Computed values

When Pd8In2Se (P4/mmm, #123) is calculated with LDA, the average volume per atom is 15.5 Å3/atom. We ran PBE on PtCu (P4/mmm, #123) (P = 12 GPa) and found that its average volume per atom is 13.3 Å3/atom. We ran PBE+D3(BJ) on SbGaSe2Te (Pm, #6) and found that its average volume per atom is 25.4 Å3/atom. In experiments on Ga2O3 (C2/m), the volume is 10.44 Å³/atom (273 K, diffraction). When Ga2O3 (gallium oxide) (Ia-3, #206) is calculated with GFN1-xTB (tight binding), the average volume per atom is 10.8 Å3/atom. We ran r²SCAN on MgHgSeTe (R3m, #160) and found that its average volume per atom is 31.0 Å3/atom. When CoNiO2 (R-3m) (+1.2% biaxial strain in the (11-20) plane) is calculated with rigid-ion Morse (force field), the average volume per atom is 9.5 Å3/atom. Measurements on Pd (Fm-3m) find a volume of 14.71 Å³/atom (diffraction). When Pd (Fm-3m) is calculated with PBE, the average volume per atom is 15.3 Å3/atom. We ran r²SCAN on Al4SbAs3 (Amm2, #38) and found that its average volume per atom is 24.5 Å3/atom. In the lab, Si3N4 (P63/m) shows a volume of 10.39 Å³/atom (150 K, diffraction). We ran PET-OMAD-S+D3(BJ) (machine-learned potential) on β-silicon nitride (initial structure: P63/m) and found that its average volume per atom is 10.4 Å3/atom. When Sr2HfRuO6 (C2/m, #12) is calculated with vdW-DF2, the average volume per atom is 13.9 Å3/atom. We ran r²SCAN on Sr2TiNbO6 (P4/mmm) and found that its average volume per atom is 12.6 Å3/atom. Experimentally, Cr3Si (Pm-3n) has a volume of 11.81 Å³/atom (diffraction). We ran MS2 on Cr3Si (trichromium silicide) (Fm-3m, #225) (remark: doubtful) and found that its average volume per atom is 11.6 Å3/atom. When AlVRe2 (F-43m, #216) is calculated with CHGNet 0.3.0 (machine-learned potential), the average volume per atom is 14.3 Å3/atom. When InGa3N4 (Cm, #8) ((100) in-plane biaxial strain of -3%) is calculated with PET-OMAD-S+D3(BJ) (machine-learned potential), the average volume per atom is 11.7 Å3/atom. When TaNbO5 (Cmcm) is calculated with PET-MAD-S 1.6 (machine-learned potential), the average volume per atom is 18.8 Å3/atom. When NiCu2Al5 (Pmm2, #25) is calculated with PBE, the average volume per atom is 14.2 Å3/atom. We ran PBE on ScYLu2O6 (R32, #155) (P = 6 GPa) and found that its average volume per atom is 13.4 Å3/atom. When GaBC (P-6m2, #187) is calculated with PET-OMat-S (machine-learned potential), the average volume per atom is 10.8 Å3/atom. When Bi2RuFeO6 (C2/m, #12) (P = 3 GPa) is calculated with MACE-MPA-0 (machine-learned potential), the average volume per atom is 12.7 Å3/atom. We ran r²SCAN on Hf2MoN3 (Immm, #71) (P = 12 GPa) and found that its average volume per atom is 10.7 Å3/atom. Experimentally, ZnSe (P63mc) has a volume of 22.39 Å³/atom (diffraction). When wurtzite zinc selenide is calculated with PBE, the average volume per atom is 23.6 Å3/atom. When TiRe7 (P2/m) is calculated with SevenNet-0 (machine-learned potential), the average volume per atom is 15.1 Å3/atom. Experimentally, Ti (P63/mmc) has a volume of 17.66 Å³/atom (diffraction). We ran CHGNet 0.3.0 (machine-learned potential) on alpha-titanium (P63/mmc, #194) and found that its average volume per atom is 17.4 Å3/atom. When ScYN2 (C2/m) is calculated with PET-OMAD-S (machine-learned potential), the average volume per atom is 12.8 Å3/atom.